DFT results

Calculations on NaSb(PO4)2 in C2/m with HSE06 hybrid DFT yield a calculated minimum direct band gap of 4.77 eV.
With r2SCAN meta-GGA, we obtain for HfYF$_7$ in P2$_1$ a calculated minimum direct band gap of 7.61 eV.
Calculations on AlNaSiO$_4$ in Pc with r²SCAN+rVV10 yield a calculated minimum direct band gap of 5.42 eV.
With r2SCAN meta-GGA, we obtain for ScAgS$_2$ in C2 a calculated minimum direct band gap of 2.01 eV.
Calculations on Cu$_2$Lu$_2$Se$_3$S in P2$_1$/m with HSE06 hybrid DFT yield a calculated minimum direct band gap of 2.33 eV.
With HSE06 hybrid DFT, we obtain for La3AlO6 in Cmc21 a calculated minimum direct band gap of 5.85 eV.
When SnBaNa2S4 (I-42d) is measured, the band gap is 3.27 eV (powder). Calculations on SnBaNa$_2$S$_4$ in I$\bar{4}$2m with HSE06 hybrid DFT yield a calculated minimum direct band gap of 3.65 eV.
Calculations on WNaSbO$_6$ in R3 with HSE06 hybrid DFT yield a calculated minimum direct band gap of 4.16 eV.